DFT results

At the HSE06+D3 level, orthorhombic C4H12Si (Pnma, orthorhombic) shows a mean atomic volume of 9.3 Å³ per atom.
According to r2SCAN-L, pyrite-type lithium superoxide has a mean atomic volume of 9.0 Å³ per atom. When LiO2 (Fm-3m) is measured, the volume is 8.59 Å³/atom (diffraction).